Simulation summary

[HSE06 hybrid DFT] Pb6S3Se2Te (No. 164), neutral Te antisite on the Se site (Te_Se), 36 atoms/cell: calculated widest gap in the density of states around E_F = 0.759 eV, calculated energy gap between occupied and unoccupied states = 0.759 eV
[HSE06 hybrid DFT] In2BaTe4 (No. 66): calculated widest gap in the density of states around E_F = 1.751 eV, calculated energy gap between occupied and unoccupied states = 1.751 eV
[HSE06+D3(BJ)] Bi2Sb2Se3Te3 (No. 12), neutral vacant Sb site (Va_Sb), 30 atoms/cell (remark: doubtful: the moment doesn't fit the electron count, so bands are partly filled on this k-mesh): calculated widest gap in the density of states around E_F = 0.312 eV, calculated energy gap between occupied and unoccupied states = 0.000 eV, total spin moment per cell = 2.5 μB, largest local spin magnetic moment μ_spin = 0.236 μB
[HSE06 hybrid DFT] Ga6PAs4Sb (No. 25), Si on the As site (Si_As) (site 3 of 4), sublattice concentration 1/8: calculated widest gap in the density of states around E_F = 1.010 eV, calculated energy gap between occupied and unoccupied states = 0.000 eV
[PBEsol+D3(BJ)] Li2CsH6N3 (No. 63): calculated widest gap in the density of states around E_F = 2.089 eV, calculated energy gap between occupied and unoccupied states = 2.089 eV
[MS1] CaGeO3 perovskite (No. 62): calculated widest gap in the density of states around E_F = 2.629 eV, calculated energy gap between occupied and unoccupied states = 2.629 eV
[DD-r2SCANH] Al4Ga3InN8 (No. 156): calculated widest gap in the density of states around E_F = 3.040 eV, calculated energy gap between occupied and unoccupied states = 3.040 eV
[HSE06 hybrid DFT] Zn8S5Se3 (No. 25): calculated widest gap in the density of states around E_F = 2.631 eV, calculated energy gap between occupied and unoccupied states = 2.631 eV
[DFT (PBEsol)] CsSiTe3 (No. 9): calculated widest gap in the density of states around E_F = 1.078 eV, calculated energy gap between occupied and unoccupied states = 1.078 eV
[DD-RSH-CAM] powellite (MoCaO4), Se on the O site (Se_O), sublattice concentration 1/16: calculated widest gap in the density of states around E_F = 4.425 eV, calculated energy gap between occupied and unoccupied states = 4.425 eV [experiment: undoped MoCaO4 (I41/a): band gap = 4.76 eV (single crystal, optical absorption edge)]
[r2SCAN meta-GGA] Sn2Sr3O7 (No. 63), As on the O site (As_O) (site 1 of 4), sublattice concentration 1/28: calculated widest gap in the density of states around E_F = 1.002 eV, calculated energy gap between occupied and unoccupied states = 1.002 eV
[LAK] CuYSTe (No. 166): calculated widest gap in the density of states around E_F = 1.452 eV, calculated energy gap between occupied and unoccupied states = 1.452 eV